Co2Pd2Cu (I4mm) was studied in PET-OMat-S (machine-learned potential), where its atomic volume equals 12.9 Å3/atom.
Ag2ZnSiSeTe3 (Cm) was studied in revPBE0, where its theoretical bandgap energy equals 1.59 eV.
Within PBEsol, RaMn2Bi2 (I4/mmm) (remark: not the ground state) is found to have a net spin moment of 1.62 μ_B/atom.
InAlS2Se (Cmc2_1) (-1.5% biaxial strain parallel to (010)) was studied in r2SCAN+D3(BJ), where its energy relative to the unstrained structure equals 4.491 meV per atom and its mean in-plane stress σ_∥ (positive = tensile) equals -2.064 GPa.
Within WC, Cd2SnHg3Te6 (Cm) (remark: doubtful: it includes the strain energy of another functional's geometry) is found to have a formation energy per atom of -0.21 eV atom⁻¹.
Within PET-OMat-S (machine-learned potential), Ta3B2 (P4/mbm) is found to have an incompressibility of 263 GPa.
Within TM, Fe3Au5CoNi (Pm) is found to have a D(E) averaged from about 0.2 eV below to about 0.2 eV above E_F of 0.718 states/eV per atom, a spin polarization near E_F of -64.71 % and a largest local spin magnetic moment μ_spin of 2.957 μ_B.
When UAl3 (Pm-3m) is measured, the volume is 19.23 Å³/atom (diffraction). Within TM, UAl3 (Pm-3m) (remark: not the ground state) is found to have an atomic volume of 19.0 Å3/atom.